Calculated properties

Calculations on MgMnTiS4 (Imma) with DFT-r2SCAN yield a magnetization M of 0.71 μB per atom.

With DFT-r2SCAN, we obtain for Ca<sub>4</sub>AgAuN (Cmcm) a real part ε<sub>1</sub> of the complex permittivity for 633 nm light of 0.20 and an imaginary relative permittivity (2nk) at 633 nm of 5.9.

Calculations on MgGaAl (F-43m) with DFT-r2SCAN yield a computed band gap of 0.00 eV.

With DFT-r2SCAN, we obtain for Nb<sub>12</sub>CuAl<sub>3</sub> (Pmmm) a mean Bader effective charge Q<sub>B</sub> of Nb of 0.14 e, a mean Bader effective charge Q<sub>B</sub> of Cu of -0.99 e and a mean Bader effective charge Q<sub>B</sub> of Al of -0.23 e.

Calculations on La2NiAu3Al4 (P-4m2) with DFT-r2SCAN yield a density of states at the Fermi level with spin-orbit coupling of 0.56 per eV per atom.

With r²SCAN+rVV10, we obtain for C<sub>6</sub>H<sub>7</sub>ClCoN<sub>2</sub>O<sub>3</sub> (P2<sub>1</sub>/c) a Co 3d orbital occupancy per atom of 7.2, a VBM-referenced center of mass of the occupied Co 3d partial DOS of -1.94 eV, a C 2p orbital occupancy per atom of 2.4, a VBM-referenced center of mass of the occupied C 2p partial DOS of -6.19 eV, an O 2p orbital occupancy per atom of 4.7 and a VBM-referenced center of mass of the occupied O 2p partial DOS of -4.63 eV.

With DFT-r2SCAN, we obtain for La<sub>3</sub>Mg<sub>2</sub>Pt<sub>2</sub>AuIn (Amm2) an elastic stiffness C44 of 26.7 GPa, an elastic stiffness C55 of 33.7 GPa and an elastic stiffness C66 of 38.5 GPa.

Calculations on α-Sr2CrO4 (I4/mmm) with DFT-HSE06 yield a computed band gap of 2.21 eV. In the lab, Sr2CrO4 (I4/mmm) shows a band gap of 0.3 eV (film, in-plane optical conductivity).

Calculations on NaHgCdF6 (Pc) with DFT-r2SCAN yield an electric field gradient V<sub>zz</sub> at Na of -0.92 ×10²¹ V/m², an EFG asymmetry parameter η at the Na site of 0.53, a Na quadrupolar coupling magnitude of 2.32 MHz, a highest NQR transition frequency for Na of 1.21 MHz, an electric field gradient V<sub>zz</sub> at Cd of 7.39 ×10²¹ V/m² and an EFG asymmetry parameter η at the Cd site of 0.27.

With r²SCAN+rVV10, we obtain for C<sub>22</sub>H<sub>19</sub>NOSe (P1) an elastic stiffness C44 of 3.0 GPa, an elastic stiffness C55 of 3.1 GPa, an elastic stiffness C66 of 4.6 GPa, an elastic stiffness C14 of 0.4 GPa, an elastic stiffness C15 of 0.1 GPa and an elastic stiffness C16 of -1.0 GPa.

Calculations on AgZn<sub>5</sub>Al<sub>2</sub> (Pbam) with DFT-r2SCAN yield a volume-normalized absorption cross section of a small nanosphere in water (400–700 nm) of 8.7 μm²/μm³ and a volume-normalized absorption cross section of a small nanosphere in water (700–1350 nm) of 0.74 μm²/μm³.

With DFT-r2SCAN, we obtain for Sc<sub>5</sub>AuSb<sub>2</sub> (Pbam) a magnetization M of 0.19 μB per atom.

With r²SCAN+U, we obtain for URb₃I₂Cl₆ (C2/m) an n-type DOS effective mass of 11 m_e, an effective conduction band density of states (300 K) of 9.7e+20 cm⁻³, a splitting between the lowest CB and the next like-spin CB of 0.00 eV, an opposite-spin CB edge relative to the overall CB minimum of 0.50 eV, an effective hole mass of 5.3 m_e and a hole DOS mass m<sub>dh</sub> of 5.3 m_e.

With DFT-r2SCAN, we obtain for Y<sub>2</sub>IrSn (P2<sub>1</sub>/m) an interband imaginary permittivity ε″ at 0.5 eV of 46, an interband imaginary permittivity ε″ at 0.75 eV of 41, an interband imaginary permittivity ε″ at 1 eV of 37, an interband imaginary permittivity ε″ at 1.25 eV of 33, an interband imaginary permittivity ε″ at 1.5 eV of 24 and an interband imaginary permittivity ε″ at 2 eV of 15.

Calculations on La4IrPt3 (Pmm2) with DFT-r2SCAN (remark: metallic, and in good metals electrons carry most of the heat) yield a K/μ of 3.96, a longitudinal sound velocity of 3.32 km/s, a shear-wave speed c<sub>s</sub> of 1.44 km/s, an average speed of sound of 1.63 km/s, a characteristic Debye temperature Θ of 166 K and a lower limit of lattice thermal conductivity of 0.40 W/(m·K).

With r²SCAN+rVV10, we obtain for the 121Sb Mössbauer spectrum of Sc4SbTe3 (Cmmm) an antimony isomer shift referenced to InSb of 1.68 mm/s, a Sb quadrupole coupling constant of -0.21 mm/s, an electric field gradient V<sub>zz</sub> at Sb of 0.47 ×10²¹ V/m² and an EFG asymmetry parameter η at the Sb site of 0.12.

With DFT-r2SCAN, we obtain for Sr2MgRuO6 (Fm-3m) a Ru 4d orbital occupancy per atom of 5.4, a mean energy of the filled ruthenium 4d states measured from the Fermi level of -5.10 eV, an O 2p orbital occupancy per atom of 5.1 and a mean energy of the filled oxygen 2p states measured from the Fermi level of -2.78 eV.

With DFT-r2SCAN, we obtain for CsUBS<sub>4</sub> (P2<sub>1</sub>/m) a valence band effective density of states N<sub>v</sub> at 300 K of 1e+21 cm⁻³, an energy separation to the next valence band of the same spin of 0.00 eV and an energy spacing ΔE between the α- and β-spin valence-band tops of 0.62 eV.

With DFT-r2SCAN, we obtain for InHfRuO<sub>6</sub> (P4<sub>2</sub>nm) a m<sub>h</sub>* (ab plane) of 2.8 m_e and a m<sub>h</sub>* along c of 9.4 m_e.

Calculations on Rb<sub>2</sub>HfIBr<sub>5</sub> (I4mm) with r²SCAN+rVV10 yield a conduction-band effective mass parallel to the ab plane of 2.1 m_e and a c-axis electron effective mass of 0.93 m_e.

With r²SCAN+rVV10, we obtain for CaInSnBi (Pmmm) an electric field gradient V<sub>zz</sub> at Ca of 0.52 ×10²¹ V/m², an EFG asymmetry parameter η at the Ca site of 0.75, a Ca quadrupolar coupling magnitude of 0.516 MHz, a highest NQR transition frequency for Ca of 0.104 MHz, an electric field gradient V<sub>zz</sub> at In of -6.28 ×10²¹ V/m² and an EFG asymmetry parameter η at the In site of 0.51.

Calculations on GdU4N4S5 (I4/mmm) with DFT-r2SCAN yield a magnetization M of 0.15 μB per atom.

With DFT-HSE06, we obtain for NaTlGeF<sub>6</sub> (P312) a computed band gap of 6.27 eV.

With DFT-r2SCAN, we obtain for Sr3InTi2O9 (P-3m1) (remark: metallic, and in good metals electrons carry most of the heat) a K/μ of 2.01, a longitudinal sound velocity of 7.01 km/s, a shear-wave speed c<sub>s</sub> of 3.84 km/s, an average speed of sound of 4.28 km/s, a characteristic Debye temperature Θ of 544 K and a lower limit of lattice thermal conductivity of 1.5 W/(m·K).

With DFT-HSE06, we obtain for Rb<sub>3</sub>Pd<sub>2</sub>Br<sub>7</sub> (I4/mmm) a maximum absolute site-projected moment within Pd spheres of 0.88 Bohr magnetons.

Calculations on MgCuAuIn (F-43m) with DFT-r2SCAN yield a V/N of 17.2 Å^3/atom.

With r²SCAN+rVV10, we obtain for Au<sub>3</sub>Sn<sub>2</sub>Te<sub>2</sub> (C2/m) a bandgap calculated with spin–orbit coupling (SOC) of 0.00 eV.

With DFT-HSE06, we obtain for AcMgPbI (R-3m) a computed band gap of 0.97 eV.

With DFT-r2SCAN, we obtain for HfMn<sub>2</sub>Ga<sub>4</sub> (I4/mmm) a Hf 5d PDOS at E<sub>F</sub> (states/eV/Hf atom) of 0.74, a Mn 3d PDOS at E<sub>F</sub> (states/eV/Mn atom) of 0.53, a Ga 4s PDOS at E<sub>F</sub> (states/eV/Ga atom) of 0.024 and a Ga 4p PDOS at E<sub>F</sub> (states/eV/Ga atom) of 0.13.

With DFT-HSE06, we obtain for Ba<sub>2</sub>CaV<sub>2</sub>Si<sub>4</sub>O<sub>14</sub> (P1) a computed direct band gap of 3.42 eV.

Calculations on CsCl-type GdCd with DFT-r2SCAN yield a volume-normalized absorption cross section of a small nanosphere in water (400–700 nm) of 22 μm²/μm³ and a volume-normalized absorption cross section of a small nanosphere in water (700–1350 nm) of 6.7 μm²/μm³.

With DFT-r2SCAN, we obtain for SrCuTeO<sub>5</sub> (C2/c) a Cu–O nearest-neighbor distance of 1.92 Å, a Te–O nearest-neighbor distance of 1.92 Å and a Sr–O nearest-neighbor distance of 2.50 Å.